DFT results

| crystal | symmetry | system | theory | remark | result | measured |
|---|---|---|---|---|---|---|
| ZrSi₂N₄ | Pm | oxygen incorporated on the nitrogen sublattice (site 3 of 8), 12.5% O doping | PBEsol | - | computed gap between filled and empty levels 0.000 eV | - |
| Ga₄TeSe₂S | P3m1 | antimony incorporated on the selenium sublattice (site 1 of 2), site fraction 1/8 | PBE+D3(BJ) | - | computed gap between filled and empty levels 0.000 eV | - |
| Si-III | - | substitutional aluminum impurity, site fraction 1/32 | LDA | - | computed gap between filled and empty levels 0.000 eV | - |
| BiSbSeTe₂ | Pm | - | PBE+D3(BJ) | - | computed gap between filled and empty levels 0.102 eV | - |
| ZnFe₂HfO₆ | R3 | neutral oxygen vacancy defect (site 2 of 2), supercell size: 40 atoms | HSEsol | - | computed gap between filled and empty levels 1.153 eV; net spin moment of the cell 0.000 μB; largest spin moment on one atom 3.954 μB | - |
| hexagonal CdTe | - | gallium incorporated on the cadmium sublattice, 25% Ga doping | PBEsol | - | computed gap between filled and empty levels 0.000 eV | - |
| MnCoF₄ | Cmm2 | - | LAK | - | computed gap between filled and empty levels 2.036 eV | - |
| Ba₂CoO₄ | Pnma | - | HSE06 | not the ground state | computed gap between filled and empty levels 2.793 eV; largest spin moment on one atom 3.028 μB | Ba2CoO4 (monoclinic, P21/c): ordered moment = 2.69 μB (single crystal, for Co, 5 K, single-crystal neutron diffraction) |
| B1 PbS | - | neutral sulfur vacancy defect, supercell size: 54 atoms | PBEsol | - | computed gap between filled and empty levels 0.000 eV | - |
| Bi₇Sb | R3m | - | PBE | - | computed gap between filled and empty levels 0.000 eV | - |
| W₃MoS₈ | Pmm2 | neutral tungsten vacancy defect (site 3 of 3), supercell size: 24 atoms | HSE06 | - | computed gap between filled and empty levels 0.109 eV | - |
| MoPb₂ | P3₂12 | - | mBJ | - | computed gap between filled and empty levels 0.000 eV | - |
| InGaAl₂N₄ | P4̄2m | neutral nitrogen interstitial, supercell size: 32 atoms | AM05 | - | computed gap between filled and empty levels 0.509 eV | - |
| ZnSnCTe | I2₁2₁2₁ | subjected to -1% equibiaxial strain parallel to (001), a {001} plane of the underlying tetragonal lattice | PBE | - | computed gap between filled and empty levels 0.000 eV | - |
| Ge₅Si₃ | Cm | phosphorus incorporated on the silicon sublattice (site 1 of 3), 16.7% P doping | r2SCAN | - | computed gap between filled and empty levels 0.000 eV | - |
| kesterite Cu₂ZnGeSe₄ | - | - | PBEsol | - | computed gap between filled and empty levels 0.035 eV | - |